Q: What does LDA give for monoclinic TiV2TaO8 (Pm, monoclinic)?
A: The magnetization M is 0.2 μ_B/atom.

Task: estimate the LDA result for tetragonal sodium peroxide (NaO) (P42/mmc, tetragonal).
Answer: ΔEf -0.9 eV/atom
In experiments on Na2O2 (P-62m), the formation enthalpy is -124 kcal/mol.

Task: estimate the r2SCAN result for trigonal Zn2SSe (P3m1, trigonal) (ε_biax = +3% in the (11-20) plane).
Answer: lattice constant a 3.974 Å, lattice parameter c 19.75 Å, D_calc 4.579 g/cm³, nearest-neighbor distance averaged over all atoms 2.400 Å, minimum first-shell distance around Se 2.441 Å and largest Se–ligand distance in the first coordination shell 2.507 Å

Q: What does PET-OMat-S (machine-learned potential) give for Na3Pb2 (C2/m) (+1.5% shear strain between [001] and [010])?
A: The elastic strain energy is 0.128 meV/atom and the τ_shear is 0.121 GPa.

Task: estimate the PBEsol result for orthorhombic tin(II) sulfide (SnS) (Pnma, orthorhombic) (ε_[001] = +2%, uniaxial) (remark: without LO-TO splitting).
Answer: highest phonon wavenumber at q = 0 (without LO–TO splitting) 275 cm-1

Task: estimate the r2SCAN result for trigonal InAl2P3 (P3m1, trigonal).
Answer: electron effective mass m* 0.35 m₀

Task: estimate the PBE result for LiIn (Pm-3m).
Answer: VRH shear modulus G 21.25 GPa, Hill-averaged Young's modulus 52.04 GPa, C11 42.95 GPa, C12 25.72 GPa, C44 38.27 GPa and Poisson's ratio (Voigt–Reuss–Hill average) 0.224

Task: estimate the PBE result for hexagonal Co2Ni2SiGe (P-6m2, hexagonal) (at 4 gigapascals).
Answer: D(E) averaged from about 0.2 eV below to about 0.2 eV above EF 0.723 states/eV per atom

Q: What does LDA give for monoclinic CrPb2O5 (C2/m, monoclinic)?
A: The average volume per atom is 15 Å³ per atom.
As measured, it has a volume of 16.03 Å³/atom (diffraction).

Task: estimate the GW (G₀W₀@PBE) result for rutile SnO2 (P42/mnm) (at 12 GPa).
Answer: calculated bandgap 3.2 eV
Experiment gives SnO2 (P42/mnm) at ambient pressure a band gap of 3.5 eV (approximate).

Task: estimate the PBE+D3(BJ) result for trigonal GeSSe (P3m1, trigonal).
Answer: C44 10.95 GPa

Q: What does SevenNet-l3i5 (machine-learned potential) give for monoclinic Ir3NiGeSi3 (Pm, monoclinic)?
A: The wavenumber of the lowest-lying optical phonon at the Brillouin zone centre (negative if imaginary) is 71.09 cm-1.

Task: estimate the vdW-DF-cx result for rhombohedral Cs2FCl (R-3m, rhombohedral) (remark: doubtful).
Answer: harmonic mean of the directional hole effective masses 2.474 m₀

Task: estimate the PBE0@PBE result for WSeS (P-6m2) (-2.25% uniaxial strain along [11-20]).
Answer: calculated bandgap 1.6 eV
Experimentally, WSeS (P3m1) has an optical gap of 1.9 eV (film, 1 layer, 0 K, photoluminescence).

Task: estimate the r2SCAN+D3(BJ) result for trigonal HfZrTi2Se8 (P3m1, trigonal) (ε_biax = +2% in the (0001) plane).
Answer: ε⊥ (normal to the (0001) plane) -1.036 %

Task: estimate the PBEsol result for trigonal GaAlN2 (P3m1, trigonal) (ε_biax = -0.5% in the (0001) plane).
Answer: wavenumber of the lowest-lying optical phonon at the Brillouin zone centre (negative if imaginary) 179.7 cm-1, direction-averaged optical dielectric constant 5.107, direction-averaged n(0) 2.260 and ne − no 0.044
Measurements on Al0.5Ga0.5N (alloy, P63mc) find an electronic permittivity of 4.4 (film, in the basal plane, infrared ellipsometry).

Task: estimate the SevenNet-0 (machine-learned potential) result for L12 PtFe3 (Pm-3m, cubic) (remark: without LO-TO splitting).
Answer: highest phonon wavenumber at q = 0 (without LO–TO splitting) 220 cm-1

Task: estimate the PW91 result for monoclinic PtNi3SiGe3 (Pm, monoclinic) (remark: doubtful: it includes the strain energy of another functional's geometry).
Answer: ΔEf -0.4 eV/atom

Q: What does HSE06 give for an ultrathin sheet of BiSbTa2O4S4?
A: The calculated bandgap is 3.1 eV.

Task: estimate the r2SCAN result for low-temperature phase manganese bismuth.
Answer: D_calc 8.999 g/cm³, nearest-neighbor distance averaged over all atoms 2.911 Å, lattice constant a 4.296 Å, lattice parameter c 6.095 Å and average Bi-site bond length (6 nearest neighbors) 2.911 Å
As measured, it has a density of 8.8 g/cm³ (hexagonal) and a = 4.3, c = 6.112 Å (NiAs type).

Q: What does r2SCAN give for monoclinic HfTiSn2S8 (C2/m, monoclinic)?
A: The calculated bandgap is 0.5 eV.

Task: estimate the PBEsol result for willemite-II silicon nitride (remark: doubtful: the k-points may have missed a band edge, or a crossing of bands).
Answer: electron effective mass m* 0.77 m₀
In experiments on Si3N4 (amorphous), the electron mass is 0.5 m_e (film, approximate value).

Q: What does PBE give for orthorhombic Pt10In2CS (Pmmm, orthorhombic) (at 3 gigapascals)?
A: The D(E) averaged from about 0.4 eV below to about 0.4 eV above EF is 0.384 states/eV per atom.

Q: What does rev-vdW-DF2 give for hexagonal MoVS4 (P-6m2, hexagonal)?
A: The average volume per atom is 17 Å³ per atom.

Task: estimate the LDA result for tetragonal CuSnO2 (P4mm, tetragonal).
Answer: bulk modulus B 47 GPa

Q: What does optB88-vdW give for monoclinic TiPtSe2Te2 (Pm, monoclinic) (remark: doubtful)?
A: The D(E) averaged from about 0.2 eV below to about 0.2 eV above EF is 0.171 states/eV per atom.

Q: What does PBE+D3(BJ) give for hexagonal Mo2S3Se (P-6m2, hexagonal)?
A: The average volume per atom is 18 Å³ per atom.

Q: What does RPBE give for tetragonal Ti2CO2 (I4/mmm, tetragonal) (at 6 gigapascals) (remark: doubtful)?
A: The D(E) averaged from about 0.2 eV below to about 0.2 eV above EF is 0.099 states/eV per atom.

Q: What does PBEsol give for orthorhombic In2GaSb3 (Imm2, orthorhombic)?
A: The average volume per atom is 32 Å³ per atom.

Task: estimate the LDA result for trigonal Li2TaOF5 (P31, trigonal) (remark: doubtful: it includes the strain energy of another functional's geometry).
Answer: ΔEf -3.3 eV/atom

Task: estimate the LDA result for tetragonal Tl2FBr (P4/mmm, tetragonal).
Answer: calculated bandgap 0.7 eV

Task: estimate the PBE result for B2 iron monoaluminide (ε_biax = -1% in the (001) plane).
Answer: D(E) averaged from about 0.2 eV below to about 0.2 eV above EF 1.106 states/eV per atom, ⟨vF⟩ 3.044 10⁵ m/s, electron spin polarization in an energy window around EF -77.02 %, maximum site-projected spin moment 0.741 Bohr magnetons, elastic strain energy 1.833 meV/atom and ⟨σ∥⟩ (tension positive) -2.391 GPa
When unstrained FeAl (Pm-3m) is measured, the ordered moment is 0 μB (for Fe).